When TaZrC2 (P4/mmm, no. 123) is calculated with r2SCAN, the enthalpy of formation is -0.9 eV/atom.

When AlPdY (P-62m, no. 189) (lattice fixed to that of YNiAl) is calculated with PBE, the average DOS within approximately ±0.2 eV of the Fermi level is 0.649 states/eV per atom.

We ran PBE on ordered Si0.5Ge0.5 (P-6m2, no. 187) and found that its ΘD (elastic) is 445.5 K.

When CrHf2N3 (I4/mmm, no. 139) is calculated with TPSS, the average DOS within approximately ±0.2 eV of the Fermi level is 0.353 states/eV per atom, the near-EF spin polarization is 9.40 % and the largest local magnetic moment (spin contribution) is 2.599 μB.

We ran PBE on TaTiPb2O6 (P4/mmm, no. 123) and found that its lattice parameter a is 4.033 angstrom, its cell length c is 8.091 angstrom, its D_calc is 9.326 g/cm3, its mean nearest-neighbor separation is 2.157 angstrom, its shortest Ti–neighbor distance in the first coordination shell is 2.017 angstrom and its first-shell Ti bond distance (max.) is 2.033 angstrom.

When an atomically thin sheet of NbSSe is calculated with r2SCAN (remark: doubtful), the vacuum work function is 5.8 eV.

When GaAlPN (Pm, no. 6) is calculated with PBEsol, the bulk modulus is 120 GPa.

We ran PBEsol on Hf2Nb3C2N3 (C2/m) (+4.5% shear strain between [010] and [100]) and found that its mean nearest-neighbor separation is 2.165 angstrom, its shortest Hf–neighbor distance in the first coordination shell is 2.181 angstrom and its first-shell Hf bond distance (max.) is 2.301 angstrom.

We ran PBEsol+D3(BJ) on cadmium chloride (CdCl2) (R-3m, no. 166) (remark: without LO-TO splitting) and found that its top zone-centre optical mode is 237 cm^-1.

When SiTe3S (Cm, no. 8) is calculated with LDA, the enthalpy of formation is 0.0 eV/atom.

When 19H-silicon carbide (biaxially strained by +2.4% in the (0001) plane, cell otherwise fixed) is calculated with CHGNet 0.3.0+D3(BJ) (machine-learned potential), the strain-induced change in total energy is 16.68 meV/atom and the average in-plane normal stress (+ tensile, − compressive) is 10.04 GPa.

When TaBe2 (Fd-3m, no. 227) (at 12 GPa) is calculated with r2SCAN+SOC, the minimum optical phonon frequency ω_min at the Γ point (imaginary modes negative) is 193.0 cm^-1.

When sodium niobate (NaNbO3) (P4mm, no. 99) is calculated with PBE, the calculated direct band gap is 2.618 eV. In experiments on NaNbO3 (Pbcm), the smallest direct gap is 4.45 eV (295 K, spectroscopic ellipsometry).

We ran r2SCAN on CaKCO3F (P-6m2, no. 187) (+1% isotropic strain within the (0001) plane) and found that its me* is 0.61 m0.

When TiVCN (R3m, no. 160) (ε_[1-100] = -2%, uniaxial) is calculated with PBEsol, the average DOS within approximately ±0.2 eV of the Fermi level is 0.397 states/eV per atom, the mean Fermi speed is 4.429 10⁵ m/s, the strain-induced change in total energy is 5.866 meV/atom and the uniaxial stress σ (positive in tension) is -10.31 GPa.

We ran PBEsol on ordered CdSe0.5Te0.5 (P-4m2, no. 115) and found that its isotropic shear modulus μ (Hill approximation) is 14.50 GPa, its Hill Young's modulus EH is 39.40 GPa, its relative energy vs. the P3m1 polymorph is -6.07 meV/atom, its Poisson's ratio νH in the Hill approximation is 0.358 and its longitudinal wave velocity of the polycrystalline aggregate is 3.379 km/s.

When PdNi6AgIn4 (Pmm2) (+2.25% biaxial strain in the (001) plane) is calculated with PBE, the average DOS within approximately ±0.4 eV of the Fermi level is 0.775 states/eV per atom, the strain-induced change in total energy is 8.702 meV/atom and the average in-plane normal stress (+ tensile, − compressive) is 3.428 GPa.

When FeAuNi2 (R-3m) is calculated with EAM (force field), the V/N is 13 A^3/atom.

We ran HSE06+D3(BJ)-ATM on an atomically thin sheet of indium monosulfide (InS) (uniaxial ΔL/L0 = +0.8% along the in-plane direction orthogonal to a shortest lattice vector) and found that its electron affinity χ is 4.2 eV.

When CsPbClBr2 (P4/mmm) (-3% uniaxial strain along [100]) is calculated with PET-OMAD-S (machine-learned potential), the strain-induced change in total energy is 6.314 meV/atom and the uniaxial stress σ (positive in tension) is -1.818 GPa.

We ran PBE+U on magnesium chromite (MgCr2O4) (I4_1/amd, no. 141) and found that its V/N is 11 A^3/atom. In experiments on MgCr2O4 (I41/amd), the volume is 10.31 Å³/atom (diffraction).

We ran PBEsol on scandium niobate (ScNbO4) (Cmmm, no. 65) (applied [100]–[001] shear of +3.6%) and found that its hole effective mass (harmonic mean over directions) is 2.082 m0, its strain-induced change in total energy is 6.043 meV/atom and its shear component of the stress tensor is 4.547 GPa.

We ran PBEsol on SnSi5C6 (R3, no. 146) (-0.8% isotropic strain within the (0001) plane) and found that its V/N is 11 A^3/atom.

When rhombohedral AlBiO3 ([0001] axis strained by +2.4%, remaining dimensions unchanged) is calculated with PBEsol, the mean nearest-neighbor separation is 1.972 angstrom and the shortest O–neighbor distance in the first coordination shell is 1.889 angstrom.